alpha-MgSO4: calculated and measured properties

Formation energy
- calculated, PBE: -1.958 eV/atom
- calculated, the RPA on formation and cohesion (on r2SCAN's orbitals): -2.13 eV/atom
- calculated, LDA: -2.323 eV/atom
- calculated, r2SCAN+U+rVV10: -2.211 eV/atom
- calculated, RPA@r2SCAN: -2.153 eV/atom
- calculated, r2SCAN0: -2.173 eV/atom
- calculated, PBEsol: -2.055 eV/atom
- calculated, r2SCAN+rVV10: -2.176 eV/atom
- calculated, MACE-MPA-0 (machine-learned potential): -2.127 eV/atom
- calculated, HSEsol: -2.131 eV/atom
- calculated, SevenNet-0 (machine-learned potential): -1.973 eV/atom
- calculated, HSE06: -2.03 eV/atom
- calculated, r2SCAN: -2.123 eV/atom
- experiment: -1284.9 kJ/mol, or -2.2195 eV/atom (formation enthalpy, 298 K)
- experiment: -1289 kJ/mol, or -2.226 eV/atom (formation enthalpy, powder, 298.15 K, HCl solution calorimetry by Ko and Daut)

Volume
- calculated, PBE: 11.48 Å³/atom
- calculated, PET-OMat-S (machine-learned potential): 11.53 Å³/atom
- calculated, r2SCAN+rVV10: 10.84 Å³/atom
- calculated, r2SCAN+U+rVV10: 10.84 Å³/atom
- calculated, PBEsol: 11.15 Å³/atom
- calculated, PET-OMAD-S (machine-learned potential): 11.12 Å³/atom
- calculated, LDA: 10.59 Å³/atom
- calculated, MACE-MPA-0 (machine-learned potential): 11.48 Å³/atom
- calculated, CHGNet 0.3.0 (machine-learned potential): 11.41 Å³/atom
- calculated, PET-MAD-S 1.6 (machine-learned potential): 11.02 Å³/atom
- calculated, HSE06: 11.2 Å³/atom
- calculated, r2SCAN: 11.03 Å³/atom
- calculated, r2SCAN0: 10.84 Å³/atom
- calculated, SevenNet-0 (machine-learned potential): 12.45 Å³/atom
- experiment: 11.03 Å³/atom (300 K, diffraction)

Thermal expansion at 300 K
- calculated, r2SCAN: 11.98 10⁻⁶/K
- calculated, PET-OMAD-S (machine-learned potential): 13.52 10⁻⁶/K
- calculated, PBEsol: 12.87 10⁻⁶/K
- calculated, LDA: 10.97 10⁻⁶/K
- experiment: 12.5 10⁻⁶/K (300 K, neutron powder diffraction)

Density
- calculated, HSE06: 2.74 g/cm³
- calculated, HSEsol: 3.06 g/cm³
- calculated, r2SCAN+rVV10: 3.07 g/cm³
- calculated, PBE: 2.901 g/cm³
- calculated, r2SCAN0: 3.07 g/cm³
- calculated, r2SCAN+U+rVV10: 3.07 g/cm³
- calculated, r2SCAN: 3.02 g/cm³
- calculated, PBEsol: 3.016 g/cm³
- experiment: 2.96 g/cm³ (orthorhombic)

Bulk modulus
- calculated, PBEsol: 73.25 GPa
- calculated, PET-OMAD-S (machine-learned potential): 69.82 GPa
- calculated, PBE: 65 GPa
- calculated, r2SCAN+rVV10: 81 GPa
- calculated, LDA: 84.26 GPa
- calculated, r2SCAN+U+rVV10: 81 GPa
- calculated, r2SCAN: 77 GPa
- experiment: 64.11 GPa (neutron powder diffraction to 6.4 GPa at room temperature)